First-principles data

1. Cd3Se2Te3Zn2 (space group #160), +0.75% equibiaxial strain in (0001): Stillinger-Weber (force field) energy relative to the unstrained cell 0.964 meV/atom, mean in-plane stress, positive in tension 0.708 GPa
2. AsBaO6ScSr (space group #216): GGA-PBEsol theoretical band gap 3.10 eV
3. wurtzite BAs (space group P63mc), at 16 GPa: PET-OMAD-S+D3(BJ) (machine-learned potential) volume 12.1 Å³/atom; vs lab value: BAs (F-43m) at ambient pressure: volume = 13.63 Å³/atom (diffraction)
4. CuSiSr2 (space group #160): HSE (remark: doubtful) mean Fermi velocity 4.062 10⁵ m/s
5. Ba3Hf2O7 (space group #139): HSE theoretical band gap 5.18 eV
6. Mo2Si4TaTi (space group #25), uniaxial strain ∥ [010]: -3%: PET-OMAD-S (machine-learned potential) lowest optical phonon at the zone centre (negative if imaginary) 62.60 cm⁻¹
7. Se6Ti2Zr (space group #164): r²SCAN+D3(BJ) theoretical band gap 0.00 eV
8. AuRhVW (space group #47): LDA volume 14.2 Å³/atom
9. BaCaSr2Te4 (space group #10), +0.5% equibiaxial strain in (100): r²SCAN+SOC theoretical smallest direct gap 1.782 eV
10. AlCdPt2 (space group #123): PBEsol+SOC energy of formation -0.70 eV/atom
11. CoF6Sr (space group #166): GGA-PBEsol (remark: doubtful) bulk modulus 63 GPa
12. CaScCu2Pb2 (space group P-3m1), +1.5% biaxial strain in the (0001) plane, other dimensions held: vdW-DF3-opt2 theoretical band gap 0.00 eV
13. Cs4PbSb4Sn (space group #23): LAK (remark: doubtful: it includes the strain energy of another functional's geometry) energy of formation -0.44 eV/atom
14. Au2HgSnTeSe3 (space group Cm): GGA-PBEsol energy of formation -0.09 eV/atom
15. In2NiPdZn2Zr2 (space group #115): MACE-MPA-0 (machine-learned potential) (remark: without LO-TO splitting) top optical phonon 213 cm-1
16. Ga2STe2 (space group #9): GGA-PBEsol longitudinal speed of sound in a polycrystal 3.030 km/s, transverse speed of sound in a polycrystal 1.802 km/s, elastic Debye temperature 193.0 K